Calculated properties

| crystal | space group | system | theory | remark | result | observed |
|---|---|---|---|---|---|---|
| Rh2Si | Fm-3m | (110) surface | GGA-PBEsol | - | γ_surf 2.10 J m⁻² | - |
| Cr2Si5O12 | Cmmm | - | r²SCAN+U | - | highest magnetic moment on any atom 2.92 μ_B; μ_0M_s 0.00 T; energy of the lowest non-ferromagnetic order relative to the ferromagnetic state -167 meV per magnetic atom | - |
| Be3WMo2N6 | P3m1 | - | derived from r²SCAN and from AFQMC on cohesion (with the RPA's size correction) | - | volume-normalised AFQMC cohesive energy 0.683 eV/Å³ | - |
| VPS3 | Pnnm | - | r²SCAN+rVV10 | - | highest magnetic moment on any atom 2.18 μ_B; μ_0M_s 0.00 T; energy of the lowest non-ferromagnetic order relative to the ferromagnetic state -124 meV per magnetic atom | - |
| Cu2Zn3S4 | P6_3/mmc | - | r²SCAN+rVV10 | - | theoretical band gap 0.00 eV | - |
| MgNiFeRuO6 | R3 | - | r²SCAN | - | formation energy from the elements -1.63 eV per atom | - |
| Te | Pm-3m | - | r²SCAN+D4 | - | bulk modulus 56 GPa | Te (P3121): bulk modulus 23 GPa (measurement temperature between 1 and 300 K) |
| Sc2O3 | R-3c | - | r²SCAN+U | - | atomic volume 11.7 Å^3/atom | Sc2O3 (Ia-3): volume 11.96 Å³/atom (diffraction) |
| Ag2HfSiO5 | P2_1/c | - | r²SCAN | - | formation energy from the elements -2.25 eV per atom | - |
| K2Zn3Po4 | P-4m2 | spin polarization neglected | r²SCAN | - | density 6.05 g/cc; crystal binding energy relative to isolated atoms 2.20 eV per atom | - |
| Mn2IrPd | P4/mmm | - | r²SCAN | - | net magnetization 0.08 μ_B/atom | - |
| GeIr2O6 | Pnma | no spin | r²SCAN | - | formation energy from the elements -1.10 eV per atom | - |
| Ca3NbO5 | P-1 | - | r²SCAN | - | atomic volume 13.1 Å^3/atom | - |
| BiAlSe2F4 | P1 | - | r²SCAN+rVV10 | - | net magnetization 0.00 μ_B/atom | - |
| Mn4Fe2GaGe | Amm2 | - | r²SCAN | - | bulk modulus 105 GPa | - |
| Li5Mn7O16 | R3 | - | r²SCAN+U | - | modulus of rigidity (G) 69 GPa; Young modulus 175 GPa | - |
| AlCrGeSe5 | C2/m | - | r²SCAN+rVV10 | the magnetic order is undecided | net magnetization 0.00 μ_B/atom | - |
| PO2F | P2_12_12_1 | - | diffusion Monte Carlo on cohesion (with LDA's fixed nodes, against r²SCAN+rVV10) | - | diffusion Monte Carlo correction to the cohesive energy -0.07 eV per atom | - |
| CuO | C2/c | transition: Néel | HSE06 fit to orders, Monte Carlo | - | Néel temperature from HSE06 energy mapping 102 K | CuO (phase not stated): Néel temperature 230 K (bulk, upper of two antiferromagnetic transitions) |
| MnAuNbS4 | I222 | - | HSE06+D3 | - | theoretical band gap 1.72 eV | - |
| Co3NiAlSi3 | R3 | - | r²SCAN | - | density 6.61 g/cc; decomposition energy (negative if stable) 26 meV atom⁻¹; crystal binding energy relative to isolated atoms 5.06 eV per atom; density of states at the Fermi level 0.12 per eV per atom | - |
| Cu23BeAl8 | Fm-3m | - | r²SCAN | - | atomic volume 12.0 Å^3/atom | - |
| Cr2TiO6 | P4_2/mnm | - | r²SCAN+U | - | density 4.66 g/cc; density of states at the Fermi level 0.191 per eV per atom | - |
| BaInAlSi | Pmn2_1 | - | r²SCAN | - | atomic volume 27.4 Å^3/atom | - |
| YPd4Au7(221) | P-1 | - | r²SCAN | - | WF 4.55 eV | - |
| In2Se2S(010) | Cc | - | r²SCAN+rVV10 | - | γ_surf 0.50 J m⁻² | - |
| PtBe(210) | P2_13 | - | r²SCAN | - | WF 4.79 eV | - |
| LaAu2InO4 | P-1 | - | r²SCAN | - | theoretical direct band gap 2.08 eV | - |
| full-Heusler Li2TlBi | - | - | r²SCAN+rVV10 | - | density 7.92 g/cc; decomposition energy (negative if stable) 10 meV atom⁻¹; crystal binding energy relative to isolated atoms 2.45 eV per atom | - |
| K7Na7Ta2Nb12O28 | P-3 | - | r²SCAN+rVV10 | - | atomic volume 11.6 Å^3/atom | - |
| Mo5P3 | Pm | - | r²SCAN+rVV10 | - | formation energy from the elements -0.44 eV per atom | - |
| Ni4Si3 | Pnma | - | r²SCAN | - | density 6.62 g/cc; decomposition energy (negative if stable) 29 meV atom⁻¹; crystal binding energy relative to isolated atoms 5.13 eV per atom; density of states at the Fermi level 0.46 per eV per atom | - |